r2SCAN run on W2CGe [R-3m] finished: formation energy per atom = 0.22 eV/atom
PBE run on Al2Sn [Pnnm] finished: formation energy per atom = 0.31 eV/atom
AM05 run on SnSi4Ge5 [R3m] (remark: doubtful: it includes the strain energy of another functional's geometry) finished: formation energy per atom = 0.06 eV/atom
revPBE run on magnesium germanium nitride [P3m1] finished: formation energy per atom = -0.25 eV/atom
PBE run on ZnMnS2 [P-3m1] (remark: not the ground state) finished: formation energy per atom = -0.49 eV/atom
PBEsol run on VTiC [P3m1] finished: formation energy per atom = -0.56 eV/atom
AM05 run on Ti4GeSi [P-6m2] (remark: doubtful: it includes the strain energy of another functional's geometry) finished: formation energy per atom = -0.67 eV/atom
rev-vdW-DF2 run on Sn2OF2 [C2/m] finished: formation energy per atom = -2.01 eV/atom
LAK run on Ru2BiTiO6 [R3] (remark: doubtful: it includes the strain energy of another functional's geometry) finished: formation energy per atom = -1.66 eV/atom
PBEsol run on Sn8AgAu [C222] finished: formation energy per atom = -0.07 eV/atom
optB88-vdW run on Mo2W2Se3Te5 [P3m1] (remark: doubtful: it includes the strain energy of another functional's geometry) finished: formation energy per atom = -0.24 eV/atom
PW91 run on InAlTi4N2 [P-6m2] (remark: doubtful: it includes the strain energy of another functional's geometry) finished: formation energy per atom = -1.15 eV/atom
SevenNet-0 (machine-learned potential) run on Pb3Th [Pm-3m] finished: formation energy per atom = -0.27 eV/atom
PBEsol run on Sn5Te4 [I4/mmm] finished: formation energy per atom = -0.07 eV/atom
PBE+D3 run on MgSnAl4O8 [F-43m] (remark: doubtful: it includes the strain energy of another functional's geometry) finished: formation energy per atom = -2.57 eV/atom
PBE+D3(BJ) run on BiSbSe3 [R3m] finished: formation energy per atom = -0.33 eV/atom
PBEsol run on indium monoselenide [P63/mmc] finished: formation energy per atom = -0.41 eV/atom [experiment: InSe (R3m): formation enthalpy = -118 kJ/mol (powder, 298 K, standard enthalpy from Barin's thermochemical tables)]
PBEsol run on Y2Sc2AlInSb6 [P2/m] finished: formation energy per atom = -0.58 eV/atom
PET-OMat-S (machine-learned potential) run on PbAgGd [P63/mmc] finished: formation energy per atom = -0.40 eV/atom
PBE run on RuFe [P4/mmm] (remark: doubtful) finished: formation energy per atom = 0.23 eV/atom
LDA run on VNbS4 [P-6m2] finished: formation energy per atom = -1.24 eV/atom
PBE run on Li2PbGa [P4/mmm] finished: formation energy per atom = -0.24 eV/atom
PBE run on Sn5Bi3 [R3m] finished: formation energy per atom = 0.07 eV/atom
PBE run on HfZrO4 [Pmmn] (remark: doubtful: it includes the strain energy of another functional's geometry) finished: formation energy per atom = -3.48 eV/atom